Relaxed structures from a DFT study of interstitial Mo in Sb2S3 (Pnma)

They can include metastable forms and reference structures, such as a clean host or a free molecule. Learned potentials proposed many of the starting structures, and made any amorphous part.

A periodic cell (MoS72Sb48, charge -2, atomic moments summing to 1.7 μB), relaxed in r2SCAN+rVV10:
121
Lattice="0 11.4668 -11.2231 0 -11.4668 -11.2231 -11.522 0 -11.2231" pbc="T T T"
Sb -9.55 -1.203 -27.993
Sb -11.515 -4.575 -27.284
S -7.657 1.393 -26.945
S -11.505 1.526 -26.921
S -11.495 -2.307 -26.312
S -7.698 -2.29 -26.306
Sb -9.547 2.497 -25.611
Sb -5.765 2.466 -25.635
S -9.602 -5.244 -25.513
S -9.646 6.269 -25.503
S -9.651 0.456 -24.188
S -5.751 0.473 -24.118
Sb -9.635 -3.219 -24.015
Sb -5.766 -3.127 -23.919
S -11.509 -8.05 -23.477
S -7.607 3.382 -23.269
S -7.723 7.228 -22.78
S -7.687 -4.308 -22.741
S -11.518 7.184 -22.724
Sb -11.505 1.152 -22.47
Sb -7.631 1.121 -22.285
Sb -3.888 1.125 -22.273
Sb -9.641 -6.917 -21.57
Sb -9.42 4.585 -21.499
Sb -5.757 4.851 -21.526
S -5.76 -1.641 -21.366
S -9.589 -1.51 -21.355
S -1.939 -1.508 -21.353
S -9.607 10.034 -21.349
S -9.623 2.262 -20.716
S -1.901 2.269 -20.705
S -9.642 -9.158 -20.605
S -5.763 1.627 -20.469
Sb -7.72 -2.714 -20.132
Sb -3.799 -2.717 -20.134
Sb -11.502 8.897 -20.088
Sb -7.681 8.923 -20.11
S -3.827 -6.252 -19.876
S -7.691 -6.247 -19.872
S -11.442 5.222 -19.829
S -7.579 5.223 -19.762
S -3.954 5.226 -19.761
Mo -5.762 3.533 -19.083
S -7.661 -0.677 -18.593
S -3.87 -0.681 -18.593
S -11.508 -0.526 -18.599
S -0.026 -0.522 -18.596
S -7.668 10.926 -18.567
Sb -7.692 -8.278 -18.365
Sb -11.489 3.207 -18.27
Sb -0.014 3.215 -18.276
Sb -8.166 2.314 -18.002
Sb -3.359 2.306 -17.995
S -9.619 -3.462 -17.802
S -5.766 -3.54 -17.77
S -1.911 -3.453 -17.799
S -9.597 8.035 -17.832
S -5.761 7.998 -17.794
S -9.567 -7.17 -17.072
S -5.755 -7.199 -17.102
S -1.948 -7.171 -17.076
S -9.535 4.278 -17.103
S -1.975 4.266 -17.108
Sb -9.635 -1.147 -16.915
Sb -1.89 -1.134 -16.916
Sb -5.762 -1.277 -16.777
S -5.767 4.485 -16.828
Sb -5.768 10.277 -16.786
Sb -7.649 6.837 -16.083
Sb -3.889 6.846 -16.079
Sb -7.702 -4.597 -16.015
Sb -3.847 -4.603 -16.015
S -3.858 -10.072 -15.718
S -7.592 1.519 -15.673
S -3.956 1.515 -15.679
S -3.83 9.181 -15.083
S -7.684 -2.324 -15.042
S -3.851 -2.33 -15.038
Sb -5.766 3.035 -14.739
Sb -1.976 -8.965 -14.395
S -5.767 -5.234 -14.269
S -1.886 -5.192 -14.286
Sb -9.706 2.649 -14.334
Sb -1.822 2.64 -14.328
S -1.92 6.225 -14.286
S -5.767 6.339 -14.28
S -1.864 -11.001 -12.961
S -9.55 0.541 -12.993
S -1.981 0.526 -12.999
S -5.765 0.66 -12.97
Sb -9.631 -3.154 -12.78
Sb -5.766 -3.151 -12.829
Sb -1.902 -3.152 -12.783
Sb -1.9 8.256 -12.795
S -0.022 3.402 -12.277
S -7.728 3.506 -12.117
S -3.796 3.504 -12.119
S -3.918 -8.078 -12.031
S -3.807 -4.236 -11.559
S -0.018 -4.291 -11.503
S -3.842 7.154 -11.529
Sb -7.619 1.187 -11.256
Sb -3.908 1.182 -11.267
Sb -0.022 -10.306 -11.244
Sb -1.876 4.548 -10.351
Sb -5.762 4.563 -10.422
Sb -2.1 -6.883 -10.282
S -5.766 -1.439 -10.155
S -1.916 -1.433 -10.13
S -5.761 2.305 -9.437
S -1.87 2.307 -9.386
Sb -0.021 -2.572 -8.866
Sb -3.844 -2.542 -8.887
S -0.077 -6.241 -8.607
S -3.862 -0.54 -7.346
Sb -3.817 3.186 -7.144
S -1.936 -3.438 -6.614
Sb -1.977 -1.204 -5.557
Sb -0.028 -4.582 -4.829
S -0.018 1.525 -4.477
S -0.035 -2.31 -3.862

A periodic cell (MoS72Sb48, charge -4, atomic moments summing to 1.6 μB), relaxed in r2SCAN+rVV10:
121
Lattice="0 11.4668 -11.2231 0 -11.4668 -11.2231 -11.522 0 -11.2231" pbc="T T T"
S -11.501 -0.567 -29.821
Sb -11.416 3.19 -29.692
Sb -9.7 -1.169 -28.054
S -11.405 1.412 -26.992
S -7.684 1.457 -26.949
S -7.711 -2.299 -26.227
Sb -9.581 2.585 -25.721
S -9.692 -5.172 -25.504
S -9.576 0.572 -24.152
S -5.732 0.588 -24.169
Sb -9.642 -3.091 -23.999
Sb -5.737 -3.029 -24.044
S -11.505 -7.897 -23.417
S -11.497 3.473 -23.353
S -7.658 3.458 -23.345
S -11.507 -4.308 -22.757
S -7.678 -4.096 -22.754
Sb -11.283 -10.2 -22.58
Sb -3.723 1.198 -22.483
S -7.795 7.071 -22.549
Sb -11.465 1.199 -22.412
Sb -7.625 1.171 -22.385
Sb -9.548 -6.784 -21.842
Sb -9.541 4.563 -21.627
Sb -5.708 4.552 -21.621
S -9.626 -1.436 -21.405
S -5.742 -1.388 -21.371
S -1.909 -1.406 -21.381
S -9.633 10.037 -21.276
S -9.453 -9.086 -20.897
S -9.581 2.273 -20.656
S -5.708 2.274 -20.65
S -1.89 2.325 -20.597
Sb -7.69 -2.501 -20.151
S -7.642 -6.185 -19.981
Sb -11.504 -2.647 -20.009
Sb -3.879 -2.515 -20.035
S -11.479 -6.236 -19.895
S -3.785 -6.161 -19.84
S -7.65 5.134 -19.834
S -11.464 5.234 -19.816
S -3.822 5.162 -19.838
Sb -7.665 8.78 -19.778
S -7.698 -0.475 -18.659
S -3.787 -0.45 -18.627
S -7.721 10.941 -18.56
Sb -7.648 -8.178 -18.482
Sb -3.676 3.034 -18.548
Sb -7.688 3.059 -18.317
S -9.63 -3.42 -17.913
S -5.726 -3.338 -17.928
S -5.825 8.017 -17.872
S -1.961 -3.424 -17.823
S -9.617 8.001 -17.768
S -1.825 4.148 -17.154
S -5.744 4.197 -17.158
S -9.554 -7.157 -17.147
S -1.942 -7.208 -17.144
S -5.792 -7.143 -17.139
S -9.479 4.337 -17.089
Sb -9.514 -1.131 -16.855
Sb -5.654 10.287 -16.888
Sb -1.968 -1.165 -16.839
Sb -5.767 -1.135 -16.818
Sb -11.352 -4.522 -16.053
Sb -0.207 -4.557 -15.976
Sb -4.031 -4.533 -15.952
Sb -7.8 6.92 -15.996
Sb -7.692 -4.635 -15.913
S -7.925 1.364 -15.869
Sb -3.733 6.827 -15.871
S -3.993 -10.031 -15.802
S -3.764 1.409 -15.703
S -7.682 -2.201 -15.253
S -0.072 -2.269 -15.08
S -3.916 -2.202 -15.126
S -3.846 9.153 -15.091
Sb -9.654 2.874 -14.879
Sb -5.088 3.399 -14.788
Sb -1.957 -9.026 -14.711
Sb -1.854 2.556 -14.625
Sb -5.794 -8.866 -14.515
S -2.051 -5.182 -14.271
S -9.57 -5.083 -14.317
S -5.857 -5.107 -14.255
S -5.731 6.335 -14.251
S -1.854 6.27 -14.237
Mo -7.343 2.177 -13.575
S -9.48 0.666 -13.09
S -1.878 -10.923 -13.011
S -5.674 0.349 -12.979
S -1.849 0.538 -12.99
Sb -1.886 8.297 -12.595
Sb -2.031 -3.2 -12.517
S -7.606 4.153 -12.378
Sb -9.173 -2.557 -12.301
Sb -6.249 -2.636 -12.261
S -3.802 -7.978 -12.153
S -3.775 3.41 -12.158
S -3.898 7.238 -11.51
Sb -3.812 1.087 -11.367
S -3.676 -4.431 -11.275
S -0.234 7.116 -11.27
Sb -7.502 1.014 -11.11
Sb -5.752 4.633 -10.597
Sb -1.879 -6.833 -10.417
Sb -1.827 4.675 -10.299
S -1.942 -1.537 -10.128
S -5.818 -1.566 -9.988
S -5.79 2.353 -9.586
S -1.843 2.351 -9.254
Sb -0.101 8.796 -8.982
Sb -3.717 -2.738 -8.782
S -3.931 -0.545 -7.459
S -0.043 -0.529 -7.481
Sb -0.121 3.064 -7.246
Sb -3.855 3.253 -7.235
S -1.887 -3.516 -6.792
Sb -1.774 -1.169 -5.68
S -0.504 1.188 -4.963
S -0.004 -2.221 -3.954

A periodic cell (MoS36Sb24, charge -4, atomic moments summing to 1.3 μB), relaxed in r2SCAN+rVV10 with forces of up to 0.13 eV/Å left:
61
Lattice="0 0 -11.2231 0 -11.4668 0 -11.522 0 0" pbc="T T T"
Sb -7.689 -10.124 -11.03
Sb -1.927 -7.017 -10.553
Sb -5.689 -6.766 -10.496
Sb -9.662 -6.716 -10.413
S -9.718 -1.467 -10.25
S -5.798 -1.44 -10.181
S -1.995 -1.424 -10.075
S -9.507 -9.213 -9.504
S -1.949 -9.17 -9.386
S -5.88 -8.953 -9.242
Sb -11.504 -2.653 -8.864
Sb -3.991 -2.618 -8.851
Sb -7.728 -2.516 -8.781
S -11.454 -6.349 -8.7
S -3.827 -6.207 -8.716
S -7.875 -6.063 -8.603
S -0.022 -0.543 -7.473
S -7.791 -0.42 -7.508
Sb -3.782 -8.31 -7.379
S -3.885 -0.52 -7.431
Sb -7.685 -8.201 -7.315
Sb -11.471 -8.369 -7.09
S -1.97 -3.526 -6.691
S -9.59 -3.416 -6.746
S -5.862 -3.348 -6.745
S -1.876 -7.21 -6.053
S -5.749 -7.255 -5.944
S -9.668 -7.167 -5.808
Sb -9.714 -1.166 -5.722
Sb -5.754 -1.126 -5.655
Sb -1.978 -1.265 -5.601
Sb -0.19 -4.683 -4.898
Sb -3.844 -5.001 -4.769
Sb -7.744 -4.518 -4.758
S -3.979 -10.078 -4.6
S -11.488 -9.996 -4.569
S -7.801 -10.013 -4.545
S -0.027 -2.365 -4.074
S -3.912 -2.022 -4.007
S -7.72 -2.238 -3.91
Sb -9.682 -8.819 -3.38
Sb -5.92 -8.818 -3.43
Sb -2.136 -9.087 -3.176
S -1.971 -5.158 -3.155
S -9.658 -5.175 -3.103
S -5.763 -5.165 -3.058
Mo -3.188 -0.033 -2.626
S -5.601 -11.008 -2.001
S -0.904 -0.33 -2
S -9.447 -10.846 -1.655
Sb -9.696 -3.197 -1.414
Sb -5.721 -3.09 -1.393
Sb -2.167 -2.335 -1.239
S -0.149 -8.177 -1.037
S -7.511 -8.032 -1.047
S -3.966 -7.901 -0.85
S -7.682 -4.251 -0.353
Sb -3.851 -10.45 -0.254
S -4.054 -4.323 -0.128
Sb -11.371 -10.456 -0.027
S -11.194 -4.5 -0.017

A periodic cell (MoS72Sb48, charge -4, atomic moments summing to 1.3 μB), relaxed in r2SCAN+rVV10:
121
Lattice="0 11.4668 -11.2231 0 -11.4668 -11.2231 -11.522 0 -11.2231" pbc="T T T"
S -11.41 -0.491 -29.887
Sb -11.493 3.066 -29.335
Sb -9.685 -1.22 -28.1
S -7.644 1.434 -27.004
S -11.391 1.481 -26.995
S -7.69 -2.334 -26.308
Sb -9.548 2.662 -25.848
S -9.692 -5.231 -25.55
S -9.539 6.301 -25.545
S -9.384 0.586 -24.167
S -5.705 0.573 -24.217
Sb -5.769 -3.193 -24.069
Sb -9.662 -3.224 -23.878
S -7.586 3.494 -23.382
S -7.657 -4.289 -22.795
S -11.504 7.171 -22.791
S -7.717 7.15 -22.75
Sb -11.283 1.001 -22.507
Sb -7.519 1.2 -22.476
S -11.199 -4.461 -22.442
Sb -3.774 1.212 -22.397
Sb -5.689 4.619 -21.695
Sb -9.651 -6.728 -21.594
Sb -9.56 4.563 -21.63
S -9.663 -1.468 -21.447
S -5.764 -1.439 -21.381
S -1.899 -1.443 -21.377
S -9.546 9.999 -21.431
S -9.585 -9.244 -20.757
S -1.907 2.298 -20.695
S -9.526 2.318 -20.628
S -5.674 2.358 -20.617
Sb -11.415 -2.717 -20.204
Sb -3.824 -2.526 -20.106
Sb -7.724 8.912 -20.101
Sb -7.601 -2.508 -20
S -11.469 -6.382 -19.878
S -3.843 -6.261 -19.946
S -11.475 5.213 -19.904
S -7.696 5.241 -19.9
S -3.794 5.243 -19.886
S -7.853 -6.077 -19.801
S -7.811 -0.424 -18.677
S -3.818 -0.487 -18.64
Sb -11.513 3.107 -18.555
S -7.625 10.948 -18.627
Sb -7.68 -8.206 -18.54
Sb -3.794 3.194 -18.48
Sb -7.684 3.184 -18.417
S -1.875 -3.458 -18.002
S -5.804 -3.335 -17.953
S -9.546 8.011 -17.934
S -9.569 -3.437 -17.82
S -5.756 7.979 -17.845
S -5.772 -7.227 -17.183
S -1.887 4.297 -17.157
S -9.56 4.237 -17.115
S -5.712 4.222 -17.114
S -9.687 -7.144 -16.968
Sb -9.581 -1.14 -16.908
Sb -5.794 10.247 -16.874
Sb -1.928 -1.261 -16.798
Sb -5.65 -1.124 -16.842
Sb -0.153 -4.732 -16.119
Sb -7.605 -4.479 -16.076
Sb -3.855 6.868 -16.065
Sb -11.497 -4.572 -16.018
Sb -7.796 6.863 -16.026
Sb -3.807 -5.216 -15.886
S -3.854 -10.076 -15.807
S -3.95 1.375 -15.79
S -7.764 1.431 -15.726
S -0.012 -2.42 -15.276
S -3.829 -2.05 -15.226
S -7.63 -2.23 -15.116
S -3.839 9.118 -15.071
Sb -5.739 -8.895 -14.612
Sb -1.954 -8.885 -14.591
Sb -5.868 2.593 -14.553
Sb -9.654 2.596 -14.538
S -1.885 -5.257 -14.329
Sb -2.099 2.358 -14.332
S -5.781 6.227 -14.312
S -1.912 6.217 -14.303
S -5.72 -5.21 -14.234
Mo -3.135 -0.045 -13.832
S -0.848 -0.36 -13.223
S -5.542 0.405 -13.169
S -1.962 -10.906 -12.999
S -9.638 0.561 -12.963
Sb -9.601 -3.15 -12.772
Sb -1.917 8.26 -12.837
Sb -5.727 -3.134 -12.551
Sb -2.147 -2.362 -12.47
S -0.092 3.27 -12.254
S -7.581 3.358 -12.305
S -3.825 -7.975 -12.163
S -0.047 -8.01 -12.213
S -3.947 3.503 -12.037
S -3.845 7.191 -11.543
Sb -3.802 0.966 -11.44
Sb -0.022 -10.301 -11.278
S -4.01 -4.328 -11.326
Sb -7.838 1.246 -11.078
Sb -1.862 -6.901 -10.471
Sb -1.926 4.479 -10.471
Sb -5.718 4.582 -10.503
S -5.732 -1.471 -10.165
S -1.929 -1.479 -10.072
S -1.877 2.316 -9.304
S -5.966 2.432 -9.293
Sb -3.921 -2.688 -8.879
Sb -0.026 8.909 -8.81
S -3.845 -0.583 -7.395
S -0.024 -0.589 -7.412
Sb -3.837 3.108 -7.315
S -1.926 -3.502 -6.593
S -1.936 4.163 -5.988
Sb -1.906 -1.212 -5.695
S -0.03 1.425 -4.529
S -0.002 -2.297 -3.832

A periodic cell (MoS36Sb24, charge -4, atomic moments summing to 1.5 μB), relaxed in r2SCAN+rVV10 with forces of up to 0.17 eV/Å left:
61
Lattice="0 0 -11.2231 0 -11.4668 0 -11.522 0 0" pbc="T T T"
Sb -2.011 -6.859 -10.52
Sb -5.754 -6.907 -10.412
Sb -9.618 -6.84 -10.33
S -9.601 -1.396 -10.103
S -5.796 -1.426 -10.14
S -1.907 -1.448 -10.049
S -2.146 -9.233 -9.787
S -5.698 -9.184 -9.423
S -9.541 -9.06 -9.181
Sb -11.501 -2.576 -8.857
Sb -7.681 -2.517 -8.872
Sb -3.796 -2.594 -8.769
S -0.2 -6.381 -8.678
S -3.731 -6.328 -8.628
S -7.583 -6.179 -8.589
Sb -0.097 -8.705 -7.636
S -3.833 -0.516 -7.355
S -11.445 -0.601 -7.312
S -7.646 -0.528 -7.334
Sb -7.535 -8.29 -7.218
Sb -3.789 -8.435 -7.127
S -1.946 -3.489 -6.736
S -5.71 -3.454 -6.554
S -9.533 -3.46 -6.533
S -5.59 -7.192 -5.91
S -2.018 -7.138 -5.744
S -9.047 -6.983 -5.689
Sb -5.648 -1.03 -5.63
Sb -1.765 -1.314 -5.543
Sb -9.549 -1.248 -5.456
Mo -11.188 -7.925 -5.157
S -0.683 -10.136 -4.953
Sb -7.698 -4.489 -4.856
S -7.834 -10.103 -4.778
Sb -3.899 -4.524 -4.833
S -4.187 -10.172 -4.728
Sb -11.516 -5.222 -4.607
S -3.796 -2.267 -3.82
S -7.683 -2.232 -3.778
Sb -5.943 -8.967 -3.562
S -11.498 -2.085 -3.586
Sb -1.826 -8.506 -3.509
Sb -9.282 -8.583 -3.365
S -5.713 -5.162 -3.052
S -9.554 -5.19 -2.97
S -1.921 -5.24 -2.928
S -6.03 -10.939 -1.895
S -9.607 -10.77 -1.864
S -1.821 -10.837 -1.802
Sb -1.804 -3.075 -1.665
Sb -9.594 -3.04 -1.657
Sb -5.702 -3.179 -1.428
S -4.064 -7.968 -1.153
S -11.372 -7.921 -0.851
S -7.686 -7.903 -0.686
S -7.643 -4.273 -0.296
S -11.453 -4.155 -0.309
Sb -0.021 -10.297 -0.185
Sb -3.826 -10.221 -0.19
S -3.782 -4.236 -0.247
Sb -7.68 -10.315 -0.112

A periodic cell (MoS72Sb48, charge +6), relaxed in r2SCAN+rVV10:
121
Lattice="0 11.4668 -11.2231 0 -11.4668 -11.2231 -11.522 0 -11.2231" pbc="T T T"
Sb -9.579 -1.14 -28.07
S -7.715 1.546 -27.035
S -11.516 1.507 -26.916
S -7.673 -2.317 -26.333
S -9.627 -5.224 -25.57
Sb -9.516 2.628 -25.569
S -9.573 6.185 -25.21
S -9.585 0.517 -24.256
S -5.713 0.527 -24.285
Sb -9.596 -3.139 -24.182
Sb -5.766 -3.181 -24.001
S -7.654 3.429 -23.499
S -7.693 -4.283 -22.819
Sb -7.68 1.111 -22.651
S -7.646 7.185 -22.654
Sb -3.769 1.155 -22.486
Sb -9.457 -6.951 -21.951
Sb -9.646 4.577 -21.674
Sb -5.879 4.647 -21.574
S -9.581 -1.371 -21.523
S -5.853 -1.43 -21.373
S -1.999 -1.429 -21.323
S -9.57 10.019 -21.328
S -9.636 2.279 -20.752
S -9.62 -9.083 -20.73
S -1.941 2.363 -20.748
S -5.722 2.376 -20.518
Sb -7.747 -2.606 -20.268
Sb -3.921 -2.529 -20.072
Sb -7.641 8.923 -20.078
S -7.661 -6.141 -19.976
S -3.891 5.315 -19.985
S -3.764 -6.254 -19.871
S -7.795 5.204 -19.89
Sb -7.559 -8.26 -18.673
Sb -4.014 3.194 -18.699
S -7.844 -0.683 -18.563
S -0.026 -0.487 -18.564
S -7.613 10.952 -18.567
S -3.974 -0.516 -18.546
Sb -7.784 3.121 -18.38
Sb -0.024 2.824 -17.852
S -9.593 8.058 -17.852
S -9.753 -3.719 -17.845
S -5.877 -3.54 -17.759
S -1.974 -3.411 -17.843
S -5.692 7.955 -17.776
S -5.718 -7.252 -17.199
S -9.887 -6.919 -17.236
S -5.846 4.211 -17.212
S -1.665 4.566 -17.208
S -1.882 -7.198 -17.107
S -9.672 4.27 -17.111
Sb -9.756 -1.28 -16.913
Sb -5.933 -1.243 -16.782
Sb -2.035 -1.145 -16.845
Sb -5.703 10.252 -16.81
Sb -3.834 -4.585 -16.117
Sb -0.017 -4.559 -16.078
Sb -7.721 6.897 -16.138
Sb -7.604 -4.651 -15.991
Sb -3.946 6.853 -15.992
S -7.762 1.368 -15.852
S -3.785 -10.086 -15.84
S -3.849 1.553 -15.791
Sb -0.019 6.837 -15.275
S -7.797 -2.383 -15.094
S -3.892 -2.326 -15.1
S -0.013 -2.289 -15.081
S -3.77 9.125 -15.11
Sb -5.825 2.558 -14.661
Sb -5.753 -8.928 -14.637
Sb -1.918 -8.929 -14.597
Sb -9.631 2.522 -14.596
S -5.761 -5.256 -14.298
S -1.918 -5.224 -14.337
Sb -2.077 2.651 -14.304
S -5.778 6.228 -14.318
S -2.003 6.195 -13.994
S -5.855 0.547 -13.053
S -1.921 -10.92 -12.957
S -9.611 0.538 -12.952
S -1.973 0.521 -13.029
Sb -1.971 -3.136 -12.946
Sb -5.803 -3.185 -12.79
Sb -9.596 -3.068 -12.532
Sb -1.984 8.401 -12.537
S -3.883 3.425 -12.31
S -0.017 3.423 -12.264
S -3.888 -7.994 -12.221
S -0.012 -7.985 -12.236
S -7.657 3.48 -12.208
S -3.86 -4.274 -11.586
S -0.015 -4.193 -11.623
Sb -3.881 1.118 -11.421
S -3.921 7.187 -11.425
S -0.031 7.277 -11.36
Sb -7.757 1.163 -11.262
Sb -0.005 -10.247 -11.189
Sb -0.019 1.249 -11.095
Sb -2.11 -6.949 -10.714
Sb -1.907 4.583 -10.438
S -1.964 -1.37 -10.294
Sb -5.695 4.669 -10.317
S -5.709 -1.432 -10.145
S -1.93 2.282 -9.528
Sb -0.008 -2.597 -9.346
S -5.827 2.387 -9.287
Sb -3.805 -2.603 -9.05
S -0.031 -6.018 -8.854
Sb -0.023 8.937 -8.81
S -0.019 5.203 -8.702
S -0.037 -0.706 -7.426
S -3.736 -0.662 -7.349
Sb -3.779 3.126 -7.154
Sb -0.017 3.155 -7.189
Mo -0.049 -5.212 -6.833
S -1.81 -3.7 -6.639
Sb -1.895 -1.23 -5.661
S -0.012 1.352 -4.555
S -0.028 -2.275 -3.585

A periodic cell (MoS36Sb24, charge +6), relaxed in r2SCAN+rVV10 with forces of up to 0.13 eV/Å left:
61
Lattice="0 0 -11.2231 0 -11.4668 0 -11.522 0 0" pbc="T T T"
Sb -3.962 -10.299 -11.183
Sb -11.44 -10.294 -11.145
Sb -1.927 -6.978 -10.554
Sb -9.589 -6.988 -10.488
Sb -5.792 -6.989 -10.484
S -5.762 -1.581 -10.129
S -9.615 -1.535 -10.11
S -1.933 -1.722 -9.971
S -9.634 -9.311 -9.568
S -5.762 -9.319 -9.596
S -1.941 -9.154 -9.441
Sb -4.06 -3.253 -9.366
Sb -11.31 -3.209 -9.371
Sb -7.686 -2.649 -8.853
S -7.688 -6.373 -8.783
S -11.482 -6.26 -8.819
S -3.924 -6.257 -8.815
Mo -1.928 -1.294 -7.647
S -3.775 -0.17 -7.451
S -0.052 -0.221 -7.455
S -7.673 -0.559 -7.353
Sb -0.008 -8.222 -7.171
Sb -3.822 -8.226 -7.141
Sb -7.683 -8.292 -7.043
S -1.934 -3.244 -6.66
S -9.662 -3.418 -6.577
S -5.671 -3.439 -6.589
S -1.912 -7.052 -5.962
S -9.586 -7.127 -5.892
S -5.774 -7.129 -5.884
Sb -9.487 -1.168 -5.587
Sb -5.844 -1.188 -5.613
Sb -7.664 -4.586 -4.992
Sb -3.89 -4.555 -4.796
Sb -11.441 -4.534 -4.816
S -0.11 -9.964 -4.69
S -3.806 -9.931 -4.674
S -7.711 -10.05 -4.57
Sb -1.907 -0.474 -4.442
S -7.657 -2.203 -4.002
S -3.8 -2.301 -3.657
S -0.024 -2.264 -3.686
Sb -1.944 -8.78 -3.263
Sb -9.588 -8.991 -3.202
Sb -5.819 -8.978 -3.212
S -9.565 -5.118 -3.154
S -5.787 -5.144 -3.148
S -1.904 -5.231 -3.048
S -1.94 -11.08 -2.069
S -9.674 -11.064 -1.789
S -5.729 -11.062 -1.801
Sb -1.921 -3.129 -1.829
Sb -9.47 -3.116 -1.551
Sb -5.867 -3.129 -1.563
S -7.717 -8.196 -1.186
S -3.819 -8.117 -1.091
S -0.055 -8.119 -1.068
S -11.374 -4.339 -0.409
S -3.931 -4.343 -0.42
S -7.67 -4.383 -0.335
Sb -7.699 -10.442 -0.128

A periodic cell (MoS72Sb48, charge +6), relaxed in r2SCAN+rVV10:
121
Lattice="0 11.4668 -11.2231 0 -11.4668 -11.2231 -11.522 0 -11.2231" pbc="T T T"
Sb -9.613 -1.084 -28.177
Sb -11.505 -4.597 -27.329
S -7.726 1.446 -27.018
S -7.618 -2.229 -26.385
Sb -9.645 2.531 -25.752
S -9.475 -5.178 -25.588
S -9.675 6.317 -25.547
S -5.815 0.449 -24.232
S -9.686 0.483 -24.236
Sb -9.424 -3.186 -24.078
Sb -5.718 -3.143 -23.887
S -7.709 3.36 -23.507
S -11.344 -4.32 -22.874
S -7.595 -4.347 -22.745
S -11.519 7.15 -22.68
S -7.763 7.116 -22.738
Sb -7.768 1.094 -22.533
Sb -11.4 -10.304 -22.389
Sb -3.986 1.164 -22.394
Sb -9.564 -6.981 -21.723
Sb -9.633 4.516 -21.667
Sb -5.815 4.489 -21.718
S -5.735 -1.488 -21.366
S -1.92 -1.49 -21.392
S -9.622 9.973 -21.36
S -9.556 -1.535 -21.33
S -9.641 -9.292 -20.774
S -5.741 2.174 -20.78
Sb -11.269 -3.205 -20.655
S -9.607 2.245 -20.703
S -1.934 2.25 -20.722
Sb -3.813 -2.64 -20.164
Sb -7.621 -2.627 -20.086
Sb -7.732 8.834 -20.074
S -11.517 -6.315 -20.009
S -7.754 -6.316 -19.964
S -3.88 -6.222 -19.95
S -7.626 5.148 -19.965
S -3.865 5.154 -20.006
S -11.502 5.25 -19.95
S -3.807 -0.539 -18.663
S -0.029 -0.542 -18.661
S -7.621 -0.534 -18.606
S -7.731 10.934 -18.607
Sb -7.709 -8.272 -18.322
Sb -7.671 3.19 -18.323
Sb -3.831 3.191 -18.336
Sb -0.03 3.19 -18.337
S -5.693 8.073 -17.852
S -1.921 -3.478 -17.778
S -9.658 -3.393 -17.841
S -5.715 -3.436 -17.769
S -9.643 8.031 -17.773
S -9.649 -7.137 -17.11
S -5.817 -7.14 -17.141
S -1.926 -7.122 -17.141
S -9.561 4.324 -17.141
S -5.738 4.326 -17.107
S -1.931 4.354 -17.147
Sb -5.737 -1.083 -16.952
Sb -1.917 -1.129 -16.958
Sb -9.468 -1.2 -16.771
Sb -5.882 10.261 -16.77
Sb -7.728 -4.546 -16.153
Sb -7.625 6.92 -16.159
Sb -3.855 -4.596 -16.104
Sb -11.517 -4.525 -15.94
Sb -3.837 6.941 -15.936
S -3.842 -9.933 -15.838
S -7.655 1.444 -15.789
S -3.828 1.444 -15.829
S -0.033 1.443 -15.832
S -7.733 -2.229 -15.158
S -3.813 -2.347 -14.979
S -0.026 -2.347 -14.985
S -3.858 9.257 -14.952
S -11.496 -2.207 -14.948
Sb -1.934 -8.812 -14.489
Sb -5.735 2.529 -14.52
Sb -1.93 2.502 -14.513
Sb -5.819 -8.954 -14.434
S -5.88 -5.182 -14.358
Sb -9.559 2.51 -14.428
S -1.916 -5.224 -14.289
S -5.686 6.313 -14.327
S -1.917 6.284 -14.236
S -1.927 -11.09 -13.277
Sb -1.92 -2.968 -13.321
S -9.569 0.447 -13
S -5.699 0.478 -13.009
S -1.933 0.473 -12.995
Sb -5.933 -3.189 -12.85
Sb -9.637 -3.143 -12.656
Sb -1.921 8.288 -12.637
S -3.833 -8.123 -12.308
S -0.026 -8.121 -12.299
S -7.674 3.355 -12.284
S -3.83 3.406 -12.198
S -0.027 3.41 -12.201
S -4.006 -4.323 -11.651
S -3.842 7.149 -11.459
Sb -7.615 1.093 -11.301
Sb -3.843 1.15 -11.215
Sb -0.019 1.153 -11.216
Sb -1.925 -6.985 -10.508
Sb -1.927 4.543 -10.477
Sb -5.748 4.515 -10.438
S -5.793 -1.542 -10.094
S -1.907 -1.685 -9.99
S -5.775 2.244 -9.471
Sb -4.075 -3.211 -9.43
S -1.93 2.318 -9.426
Sb -0.025 8.823 -8.942
Mo -1.906 -1.209 -7.689
S -3.765 -0.128 -7.461
S -0.044 -0.131 -7.465
Sb -3.853 3.242 -7.195
Sb -0.001 3.244 -7.205
S -1.915 -3.156 -6.703
S -0.015 1.533 -4.614
Sb -1.908 -0.598 -4.378
